Computed values

Calculations on the zinc indium tin arsenide ZnIn2SnAs4 [I-4] with r2SCAN+rVV10 yield a mean atomic volume of 26.5 Å³/atom. Calculations on MgGe3P2 [I-4m2] with r2SCAN meta-GGA yield a magnetic moment of 0.00 μB per atom. Calculations on ScNbB4 [P6/mmm] with r2SCAN meta-GGA yield a crystal density of 5.26 g/cm³, a decomposition energy ΔEd (compound minus competing phases) of 28 meV/atom, a cohesive energy of the solid of 6.79 eV per atom and a N(EF) of 0.15 per eV per atom. With r2SCAN+rVV10, we obtain for a (102) slab of iridium telluride IrTe3 [P2_1/c] a work function Φ of 4.78 eV. With r2SCAN meta-GGA, we obtain for the lithium cadmium indium antimonide LiCd2InSb4 [Pc] a calculated minimum direct band gap of 0.22 eV. Calculations on CdSiO3 (cadmium metasilicate) [I4_1/a] with r2SCAN meta-GGA yield a mean atomic volume of 10.8 Å³/atom. Experimentally, CdSiO3 (P21/c) has a volume of 12.62 Å³/atom (293 K, diffraction). Calculations on a (120) slab of orthorhombic calcium manganate with r2SCAN meta-GGA yield a surface energy σ of 1.52 J/m2. Calculations on HoSnF7 [P21] with r2SCAN0 yield a mean atomic volume of 14.5 Å³/atom. With phonons alone in r2SCAN, at 300 K, we obtain for SrMg3Zn2 intermetallic [P6/mmm] a conduction-electron mean free path at room temperature calculated with r2SCAN plus any correction for spin-orbit interaction of 8.5 nm and a ρph(300 K) from r2SCAN with any SOC correction of 19.69 μΩ cm. With a model fitted to full electron-phonon transport (PBEsol, on bands fitted to HSE06's), we obtain for SiBCP [P3m1] (carriers: electrons) an n-type PF_max (averaged over directions, model fitted to full electron-phonon matrix elements) of 59 μW/(cm K²). With HSE06 hybrid DFT, we obtain for NaLiBa2B2S6 [P21/c] a calculated bandgap energy of 3.88 eV. With r2SCAN+rVV10, we obtain for TlGeTe2 [P2_1/c] a mean atomic volume of 35.2 Å³/atom. With DFT (PBEsol), we obtain for the lead beryllium oxide Pb2Be4O7 [P6_3mc] a crystal density of 7.39 g/cm³ and a decomposition energy ΔEd (compound minus competing phases) of 26 meV/atom. With r2SCAN, from the Fermi surface, we obtain for the indium tin oxide In8Sn2O15 [C2/c] a mean free-carrier plasma frequency ωpl of 3.18 eV. Calculations on the calcium manganese germanide Ca8MnGe [P4/nmm] with r2SCAN meta-GGA yield a calculated bandgap energy of 0.00 eV. Calculations on Magnéli phase Ti6O11 with r2SCAN+U yield a mean atomic volume of 10.7 Å³/atom. Experimentally, Ti6O11 (P-1) has a volume of 10.52 Å³/atom (diffraction). Calculations on the indium gallium oxide InGa3O6 [R-3] with r2SCAN meta-GGA yield an incompressibility of 216 GPa. With DFT-LDA, we obtain for Au2Be intermetallic [I4/mmm] a calculated bandgap energy of 0.00 eV. Calculations on a (210) slab of niobium indium antimonide Nb6InSb [Pm-3] with r2SCAN meta-GGA yield a surface energy σ of 2.02 J/m2. With r2SCAN meta-GGA, we obtain for HgCdI4 (cadmium tetraiodomercurate(II)) [P-4m2] a calculated minimum direct band gap of 1.97 eV. Calculations on BePaCSb [P4/nmm] (temperature: 300, mass of: Be, mass: 65.4) with Boltzmann equation in r2SCAN, with Be's mass set to 65.4 yield a relative coherence contribution to the lattice thermal conductivity at room temperature (BTE, r2SCAN, one element's mass changed) of 1.36 %, a 4-phonon to total scattering rate ratio τ_4ph⁻¹/τ_tot⁻¹ for heat-carrying modes with one element's mass rescaled (phonon BTE, r2SCAN, 300 K) of 16.0 %, a κ-weighted median phonon MFP at room temperature with mass substitution on one element (Boltzmann transport, r2SCAN meta-GGA) of 13.9 nm, a lattice thermal conductivity along the a axis at room temperature from the Boltzmann transport equation in r2SCAN with the atomic mass of one element changed of 8.92 W m⁻¹ K⁻¹, a b-direction κph at room temperature from the Peierls–Boltzmann equation at the r²SCAN level, with one element assigned a different atomic mass of 8.92 W m⁻¹ K⁻¹ and a κL along c at room temperature (r2SCAN BTE, mass of one atomic species changed) of 1.24 W m⁻¹ K⁻¹. With r2SCAN meta-GGA, we obtain for the (111) surface of CsAlO2 [Fd-3m] a surface energy σ of 0.96 J/m2. With r2SCAN meta-GGA, we obtain for ScNb3Tc2Ru2H [P4/mmm] an incompressibility of 226 GPa. Calculations on Mg18O17(O2) [P-3m1] with HSE06 hybrid DFT yield a magnetic moment of 0.00 μB per atom. Calculations on CuSbTe2 (copper antimony ditelluride) [P3m1] (temperature: 300, bands: hse06, carriers: holes, doping: 19) with AMSET without the carriers' screening of phonons (r2SCAN's bands fitted to HSE06's, with spin-orbit coupling) yield a fraction of hole scattering due to polar phonons in the pure crystal at room temperature of 91 %, a Fröhlich scattering rate for holes in the pristine material at room temperature of 42.2 per ps, a hole conductivity σp from AMSET (10¹⁹ holes/cm³, 300 K) of 215 S/cm and a p-type Seebeck coefficient S (10¹⁹ cm⁻³, 300 K, AMSET) of 281 uV/K. With r2SCAN+U, we obtain for the cobalt manganese oxide Co3Mn5O16 [Cm] a shear modulus of 92 GPa and a modulus of elasticity of 230 GPa. With anisotropic Eliashberg theory in r2SCAN, we obtain for the indium sulfide In3S4 [Fd-3m] (spin-orbit: if heavy) an anisotropic Eliashberg Tc (r2SCAN, with any spin-orbit correction) of 13.0 K. Calculations on a (001) slab of YAg2Zn2As3O12 [I4_1/acd] with r2SCAN meta-GGA yield a surface energy σ of 1.04 J/m2. Calculations on TiTa8Sn [R3m] with r2SCAN meta-GGA yield a mean atomic volume of 18.2 Å³/atom. Calculations on a (01-18) slab of BiAsTe3 [R3m] with r2SCAN+rVV10 yield a surface energy σ of 0.33 J/m2. Calculations on Ta4OsBeSi2 [I4/mcm] with DFT (PBEsol) yield a mean atomic volume of 14.7 Å³/atom. With r2SCAN+rVV10, we obtain for the (010) surface of Ag2Hg [Immm] a work function Φ of 4.40 eV.